Simulation summary

Task: estimate the HSE06 hybrid DFT result for C2 Cr1 N4 Nb4 V1 (Cm) (under biaxial strain of -1.5% in the (100) plane).
Answer: mean atomic volume 10 Å³/atom

Q: What does DFT (PBEsol) give for AlInGaBSbAs3 (Pm)?
A: The mean atomic volume is 23 Å³/atom.

Q: What does r2SCAN meta-GGA give for Ga2 N7 Sc2 Y3 (I4/mmm)?
A: The mean atomic volume is 13 Å³/atom.

Q: What does vdW-DF2 give for B2 P1 Sb1 (I-42d)?
A: The mean atomic volume is 15 Å³/atom.

Q: What does DFT (PBEsol) give for Bi2 O2 Te1 (I4/mmm) (under biaxial strain of -0.8% in the (001) plane)?
A: The mean atomic volume is 20 Å³/atom.

Task: estimate the TM result for Ag1 As1 Sr2 (R-3m).
Answer: mean atomic volume 33 Å³/atom

Task: estimate the HSE06 hybrid DFT result for Ag1 Al1 Se2 (R-3m).
Answer: mean atomic volume 20 Å³/atom
Experiment gives Ag1 Al1 Se2 (I-42d) a volume of 23.83 Å³/atom (diffraction).

Task: estimate the HSE06 hybrid DFT result for K2NiF4-type Ca2SiO4.
Answer: mean atomic volume 11 Å³/atom
Measurements on Ca2SiO4 (P21/c) find a volume of 12.32 Å³/atom (diffraction).

Q: What does PET-OMAD-S (machine-learned potential) give for As3 Bi1 Pd4 Zr3 (I222)?
A: The mean atomic volume is 21 Å³/atom.

Task: estimate the rMS-RPBEl result for Ag1 S2 Y1 (P2/m).
Answer: mean atomic volume 24 Å³/atom

Q: What does DFT (PBEsol) give for Al2 Ca1 Pt1 Zn1 (I4mm)?
A: The mean atomic volume is 19 Å³/atom.

Task: estimate the HSE12 result for Co3 Mo2 Ni1 (P-6m2) (remark: doubtful).
Answer: mean atomic volume 14 Å³/atom

Q: What does DFT (PBEsol) give for Cd2 Hg2 S5 Zn1 (R3m)?
A: The mean atomic volume is 24 Å³/atom.

Q: What does PBEsol+D3 give for Ba1 Cu1 La1 S2 Te1 (Cmcm)?
A: The mean atomic volume is 28 Å³/atom.

Task: estimate the DFT (PBEsol) result for Sc3GaO (P63/mmc).
Answer: mean atomic volume 16 Å³/atom

Task: estimate the r2SCAN meta-GGA result for Si1 Ta2 (I4/mcm) (under biaxial strain of -1.2% in the (110) plane).
Answer: mean atomic volume 16 Å³/atom